α-Co [P6$_3$/mmc] (-2.4% uniaxial strain parallel to [1$\bar{1}$00]) was studied in HISS, where its density of states within about 0.2 eV of the Fermi level equals 0.474 states/eV per atom, its spin polarisation near the Fermi level equals -58.75 % and its largest spin moment on one atom equals 2.100 μB. Experimentally, unstrained Co (P63/mmc) has an ordered moment of 1.71 μB (powder, for Co).
Within AM05, Y2CoNi4Si3 [P-4m2] (+2% uniaxial strain along [100]) is found to have a density of states within about 0.2 eV of the Fermi level of 0.841 states/eV per atom, a spin polarisation near the Fermi level of -20.46 % and a largest spin moment on one atom of 1.440 μB.
Ni3AuCu2Bi2 [Amm2] (on the lattice of Ni3AuCu2Sn2) was studied in DFT (PBEsol), where its density of states within about 0.2 eV of the Fermi level equals 0.506 states/eV per atom.
Within DFT (r2SCAN), Co3CuAl4 [P4/mmm] is found to have a density of states within about 0.2 eV of the Fermi level of 0.354 states/eV per atom.
Within optB86b-vdW, intermetallic MoRh$_5$ [Cmmm] is found to have a density of states within about 0.2 eV of the Fermi level of 0.828 states/eV per atom.
intermetallic Cu$_4$AgSn [C2] was studied in TM, where its density of states within about 0.2 eV of the Fermi level equals 0.284 states/eV per atom.
Within DFT (PBEsol), gadolinium cobalt lead silicide (GdCoPbSi$_2$) [Aem2] (under an applied pressure of 2.5 GPa) is found to have a density of states within about 0.2 eV of the Fermi level of 0.441 states/eV per atom, a spin polarisation near the Fermi level of -8.41 % and a largest spin moment on one atom of 6.910 μB.
cubic PbVO3 [Pm-3m] was studied in hybrid DFT (HSE06), where its density of states within about 0.2 eV of the Fermi level equals 0.219 states/eV per atom, its spin polarisation near the Fermi level equals 100 % and its largest spin moment on one atom equals 0.979 μB.
Cd3SbBr3 [Pm-3m] (-1.2% biaxial strain in the (111) plane) was studied in hybrid DFT (HSE06), where its density of states within about 0.2 eV of the Fermi level equals 0.080 states/eV per atom.
intermetallic AuIn [Pnma] (+3.6% uniaxial strain parallel to [100]) was studied in DFT (r2SCAN), where its density of states within about 0.2 eV of the Fermi level equals 0.304 states/eV per atom and its uniaxial stress, positive in tension equals 0.388 GPa.
Within r2SCAN+SOC, Au2AgCu2Sn2 [C2/m] (remark: doubtful) is found to have a density of states within about 0.2 eV of the Fermi level of 0.309 states/eV per atom.
Within DFT (PBEsol), intermetallic Co$_3$Ga [I4/mmm] is found to have a density of states within about 0.2 eV of the Fermi level of 1.490 states/eV per atom, a mean Fermi velocity of 1.980 10⁵ m/s, a spin polarisation near the Fermi level of -74.97 % and a largest spin moment on one atom of 1.541 μB.
Within OFR2, B19 WIr [Pmma] (+2.4% uniaxial strain along [001], other dimensions held) is found to have a density of states within about 0.2 eV of the Fermi level of 0.682 states/eV per atom.
B2 TiRu [Pm-3m] (-1.5% uniaxial strain along [111]) was studied in DFT (r2SCAN), where its density of states within about 0.2 eV of the Fermi level equals 0.233 states/eV per atom, its mean Fermi velocity equals 7.011 10⁵ m/s, its energy relative to the unstrained cell equals 2.574 meV/atom and its uniaxial stress, positive in tension equals -3.697 GPa.
Within vdW-DF2, anti-NiAs-type NbN (pressure: 1.5 GPa, input prototype: NiAs) is found to have a density of states within about 0.2 eV of the Fermi level of 0.335 states/eV per atom, a mean Fermi velocity of 4.139 10⁵ m/s and an enthalpy relative to the P63/mmc structure of -38.77 meV/atom.
Within DFT-LDA, Hf6NiPt [Pm-3] (on the lattice of Nb6NiPt) is found to have a density of states within about 0.2 eV of the Fermi level of 0.951 states/eV per atom.
Within MS-B86bl, intermetallic Ni$_5$Au$_3$ [Cmmm] is found to have a density of states within about 0.2 eV of the Fermi level of 1.264 states/eV per atom, a spin polarisation near the Fermi level of -74.14 % and a largest spin moment on one atom of 0.693 μB.
Within r2SCAN+rVV10, intermetallic RePd$_5$ [Cmmm] is found to have a density of states within about 0.2 eV of the Fermi level of 0.851 states/eV per atom.
Within DFT (PBEsol), tin cadmium sulfide (Sn$_3$CdS$_4$) [Pm$\bar{3}$m] is found to have a density of states within about 0.2 eV of the Fermi level of 0.161 states/eV per atom, a shear modulus (Hill average) of 28.26 GPa, a Young's modulus (Hill average) of 74.00 GPa, an elastic constant C11 of 144.9 GPa, an elastic constant C12 of 24.57 GPa and an elastic constant C44 of 16.11 GPa.
Within DFT (r2SCAN), RuIr8 [I4/mmm] (-3% uniaxial strain along [100]) is found to have a density of states within about 0.2 eV of the Fermi level of 0.796 states/eV per atom, an energy relative to the unstrained cell of 27.31 meV/atom and a uniaxial stress, positive in tension of -21.36 GPa.
Within DFT (PBEsol), intermetallic Ba$_2$CdPb$_7$ [P$\bar{4}$m2] is found to have a density of states within about 0.2 eV of the Fermi level of 0.512 states/eV per atom.
Within DFT (PBEsol), yttrium cobalt nickel germanide (Y$_2$CoNi$_4$Ge$_3$) [P$\bar{4}$m2] is found to have a density of states within about 0.2 eV of the Fermi level of 0.863 states/eV per atom, a spin polarisation near the Fermi level of -26.45 % and a largest spin moment on one atom of 1.566 μB.
intermetallic Y$_6$FeBi$_2$ [P$\bar{6}$2m] was studied in vdW-DF2, where its density of states within about 0.2 eV of the Fermi level equals 1.018 states/eV per atom, its spin polarisation near the Fermi level equals 24.15 % and its largest spin moment on one atom equals 1.523 μB.
Al$_2$B$_3$N$_3$P$_2$ [R3m] was studied in MS0, where its density of states within about 0.2 eV of the Fermi level equals 0.125 states/eV per atom.